Tl4Nb2S11 (P-1) | HSE06+D3 | calculated energy gap: 1.78 eV
NdPO4 (P21/c) | revTPSS | B_0: 119 GPa [measured: bulk modulus = 127 GPa (polycrystal)]
KY(TeO3)2 (Pnma) | PBE | calculated direct band gap: 3.22 eV
Cd₄P₂I₃ (Pbca) | B3LYP | calculated energy gap: 2.36 eV
orthorhombic BaH₂ | BEEF-vdW | lattice parameter a: 6.902 Å | cell parameter along the b axis: 4.179 Å | lattice constant c: 7.933 Å [measured: a = 6.782, b = 4.16, c = 7.843 Å (orthorhombic cotunnite-type, 298 K, Pnma setting, neutron powder diffraction, on the paper's own axes)]
α-Zr | revTPSS | longitudinal acoustic velocity (v_L): 4.71 km/s | shear wave velocity: 2.33 km/s | Debye temperature: 273 K [measured: longitudinal speed of sound = 4650 m/s (hexagonal, 298 K), transverse speed of sound = 2.3 km/s, Debye temperature = 291 K (calorimetric, low-temperature limit)]
LiSn2As2 (R-3m) | r2SCAN+rVV10 | volume per atom: 23.3 Å³ per atom
cubic VN | r2SCAN+rVV10 | heat of formation: -1.29 eV per atom [measured: formation enthalpy = -217.1 kJ/mol (fcc)]
half-Heusler LaPdBi | r2SCAN0 | B_0: 80 GPa
Zn4Si2O7(OH)2·H2O (Imm2) | AM05 | volume per atom: 11.6 Å³ per atom [measured: volume = 11.46 Å³/atom (70 K, diffraction)]
rock-salt BaSe, cell and ions relaxed in r2SCAN+rVV10 | an optimally tuned hybrid with spin-orbit coupling | calculated direct band gap: 3.67 eV [measured: smallest direct gap = 3.66 eV (NaCl structure, 2 K, at X)]
EuOs₄Sb₁₂ (Im-3) | PBE0 | Debye temperature: 300 K [measured: Debye temperature = 304 K (filled skutterudite, single crystal, calorimetric, with separate Einstein mode)]
YbCl2 (Pbca) | revPBE+D3 | heat of formation: -2.44 eV per atom [measured: formation enthalpy = -191.1 kcal/mol (298 K)]
Na₂SO₃ (P-3) | HSE06 | calculated energy gap: 6.47 eV
C14 TiCr2 (P63/mmc) | SCAN | aggregate shear modulus: 73.0 GPa | tensile modulus (isotropic): 197 GPa | ν (polycrystalline): 0.349 | C11: 340 GPa | C12: 157 GPa | C13: 162 GPa
cubic BaF2 (Fm-3m) | PBEsol | lattice parameter a: 6.138 Å [measured: a = 6.2 Å (cubic, 300 K)]
stibnite-type Bi₂S₃ | r2SCAN (remark: the highest polar mode's) | Γ-point TO mode frequency: 305 cm^-1
face-centered cubic Pd | PBE | B_0: 169 GPa [measured: bulk modulus = 180.8 GPa (298 K, isothermal)]
CaPtO₃ (Cmcm) | HSE06+D3 | volume per atom: 11.0 Å³ per atom [measured: volume = 11.40 Å³/atom (diffraction)]
cubic perovskite CsCaCl₃ (Pm-3m) | MS2 | volume per atom: 31.7 Å³ per atom
SrCu₂O₂ (I4₁/amd) | RPBE | volume per atom: 15.8 Å³ per atom
α-La₂S₃ | rev-vdW-DF2 | longitudinal acoustic velocity (v_L): 4.95 km/s | shear wave velocity: 2.68 km/s | Debye temperature: 305 K [measured: Debye temperature = 317 K (α)]
α-TiPt | r2SCAN | spin moment per Ti atom: 0.34 μB
rutile ZnF₂ | RPBE | heat of formation: -2.21 eV per atom [measured: formation enthalpy = -764 kJ/mol (298 K)]
BiPS₄ (Ibca) | optB88-vdW | lattice parameter a: 11.122 Å | cell parameter along the b axis: 10.694 Å | lattice constant c: 19.602 Å [measured: a = 10.601, b = 11.112, c = 19.661 Å (diffraction, on the paper's own axes)]
sursassite Mn₂Al₃Si₃O₁₁(OH)₃ | HSE06 | aggregate shear modulus: 81.6 GPa | tensile modulus (isotropic): 205 GPa | ν (polycrystalline): 0.254 | C11: 220 GPa | C12: 90.1 GPa | C13: 82.8 GPa
PbAlO(BO3) (Pnma) | HSE06 | calculated energy gap: 4.18 eV
YCrO4 (I41/amd) | revPBE+D3 (remark: D3 may have made this false) | total magnetic moment per atom: 0.17 Bohr magnetons per atom
RbCoF₃ (Pm-3m) | HSE06+D3 | heat of formation: -2.73 eV per atom
Li₂O (Fm-3m) | LDA | lattice parameter a: 4.493 Å [measured: a = 4.62 Å (fluorite, X-ray diffraction)]
Zn₃As₂ (P4₂/nmc) | PBEsol | heat of formation: -0.10 eV per atom [measured: formation enthalpy = -136 kJ/mol]
CaAlSiN₃ (Cc), with r2SCAN cell and atomic positions | PBEsol-1/2 | calculated energy gap: 5.68 eV [measured: CaAlSiN3 (orthorhombic, Cmc21): band gap = 4.91 eV]